Experimentally, unstrained Ga2PbO4 (P1) has a volume of 15.07 Å³/atom (diffraction).
Q: What does DFT (PBE) give for Ga₂PbO₄ (No. 9) (-1.5% biaxial strain in the (001) plane)?
A: The volume is 15.5 A^3/atom.